At the LAK level, carbon on the nitrogen site in cubic indium nitride (1 in 16) (remark: doubtful: it includes the strain energy of another functional's geometry) shows an energy of substitution of 3.31 eV.
At the PET-OMat-S+D3(BJ) (machine-learned potential) level, a two-dimensional crystal of CdI2-type hafnium diselenide (2 layers) shows an energy of cleavage of 0.44 J/m^2.
At the PET-OMat-S (machine-learned potential) level, a (100)-oriented NiPtGeSi surface (Pmn2_1, No. 31) (10.7 Å film) shows a surface energy of 1.33 J/m^2.
At the revPBE+D3(BJ) level, a two-dimensional crystal of GeAsSe (Pnna, No. 52) (3 layers) shows an electron affinity of 3.72 eV.
According to DFT (PBE), a (11-20)-oriented AlBN2 surface (R3m, No. 160) (4.3 Å film) has a theoretical energy band gap of 0.88 eV.
At the DFT (PBE) level, AlGaIn2P4 (Pm, No. 6) (remark: doubtful: it includes the strain energy of another functional's geometry) shows an E_mix (ref. In3AlP4 and Ga3AlP4, both Amm2) of 16.91 meV per atom.
According to HSE06 hybrid DFT, rubidium on the barium site (site 1 of 3) in SrBa5O6 (C2/m, No. 12) (1 in 10) has a theoretical energy separation between the highest filled and lowest empty states of 0.000 eV.
According to HSE06@PBE, a (001)-oriented AlGaInN3 surface (P2_1, No. 4) (9.8 Å film) has an electron affinity of 4.16 eV.
According to PBE0@PBE, a (11-20)-oriented AlGa2N3 surface (P3m1, No. 156) (4.7 Å film) has a theoretical energy band gap of 3.30 eV. Measurements on AlGa2N3 (alloy, P63mc) find a band gap of 4.09 eV (film, photoluminescence peak).
According to r2SCAN meta-GGA, titanium on the antimony site (6-fold site) in a sheet of Bi2Sb2S3Te3 (1 in 4) (remark: doubtful) has an electron affinity of 4.84 eV.
According to DFT (PBE), ordered Ga0.5Al0.5Sb (P3m1, No. 156) has a cell parameter a of 4.389 Å and a lattice constant c of 7.222 Å.
According to r2SCAN0, a neutral missing magnesium atom (site 2 of 3) in ZnMg5O6 (C2/m, No. 12) (36-atom cell) has a theoretical width of the largest electronic gap close to EF of 4.356 eV, a theoretical energy separation between the highest filled and lowest empty states of 1.529 eV, a total spin magnetic moment of the cell of 2 μB and a maximum local spin moment of 0.484 μB.
According to RPBE+D3, arsenic on the sulfur site (site 2 of 3) in Sr2Na2CS (P-6, No. 174) (1 in 6) (remark: doubtful) has a total spin magnetic moment of the cell of 1 μB.
At the MS2 level, a (0001)-oriented SnCu3 surface (P6_3/mmc, No. 194) (4.2 Å film) shows a work function φ of 4.48 eV.
According to HSE06@PBE, a sheet of WMoSe4 (Pmmn) (1 layer) has an ionization potential of 5.32 eV.
According to DFT-LDA, WS2 (tungsten disulfide) (P6_3/mmc, No. 194) has a volume per atom of 17.1 Å³/atom. Measurements on it find a volume of 17.68 Å³/atom (diffraction).
According to DFT (PBE), AgCu2TeS3Cl (Cm, No. 8) has a volume per atom of 22.2 Å³/atom.
At the HSE06@PBE level, SnGe3HfSiN8 (Pm, No. 6) shows a theoretical energy band gap of 2.72 eV.
At the PET-MAD-S 1.6 (machine-learned potential) level, tin on the titanium site in ordered Hf0.5Ti0.5N (P-6m2, No. 187) (1 in 9) shows an energy of substitution of 6.44 eV.
At the HSE06 hybrid DFT level, the (100) surface of In3PAsSb (Imm2) (10.9 Å film) shows a theoretical energy band gap of 1.14 eV.
According to DFT (PBEsol), ordered Zn0.25Hg0.75Te (P-43m, No. 215) has a maximum zone-centre vibrational frequency of the computational cell of 167.2 1/cm and an E_mix (ref. HgTe and ZnTe, both F-43m) of 8.314 meV per atom.
At the DFT (PBE) level, a sheet of Pt3SeS5 (remark: doubtful) shows an ionization potential of 6.36 eV.
According to PBE0@PBE, a (010)-oriented M'-yttrium tantalate surface (P2/c, No. 13) (11.1 Å film) has an ionization potential of 9.17 eV.
According to DFT (PBEsol), Zn substituting for Ga in Sc2InGaO6 (R3) (1 in 4) has a theoretical width of the largest electronic gap close to EF of 3.034 eV and a theoretical energy separation between the highest filled and lowest empty states of 0.000 eV.
At the PET-MAD-S 1.6+D3(BJ) (machine-learned potential) level, a neutral Te-on-Se antisite in TeSe2 (P43212) (24-atom cell, Se-rich) shows a defect formation enthalpy ΔHf of -0.15 eV.
At the DFT (PBEsol) level, a (10-10)-oriented Co2Rh surface (P-3m1, No. 164) (4.5 Å film) shows a surface energy of 2.47 J/m^2.
At the r2SCAN meta-GGA level, bromine on the chlorine site (4-fold site) in Cr2Rb3Cl9 (P6_3/mmc, No. 194) (1 in 18) shows a total spin magnetic moment of the cell of 12 μB and a maximum local spin moment of 2.653 μB.
According to WC, a sheet of CdCl2 (R-3m) (2 layers) has an electron affinity of 4.32 eV.
According to MS2, a neutral Ag-on-In antisite in double perovskite Cs2AgInBr6 (Fm-3m) (40-atom cell) (remark: doubtful) has a theoretical width of the largest electronic gap close to EF of 0.400 eV. Experimentally, undoped Cs2AgInBr6 (Fm-3m) has an optical gap of 2.36 eV (powder, diffuse reflectance).
According to SevenNet-l3i5 (machine-learned potential), a neutral Pb vacancy in rock-salt PbTe (Fm-3m) (32-atom cell, Te-rich) has a defect formation enthalpy ΔHf of 0.47 eV.
According to r2SCAN meta-GGA, the (11-20) surface of NaCrSe2 (R-3m) (7.3 Å film) has an electron affinity of 4.23 eV.
According to DFT (PBEsol), a neutral missing zirconium atom (4-fold site) in ordered Hf0.25Zr0.75O2 (P-42m, No. 111) (24-atom cell) has a total spin magnetic moment of the cell of 4 μB and a maximum local spin moment of 0.555 μB.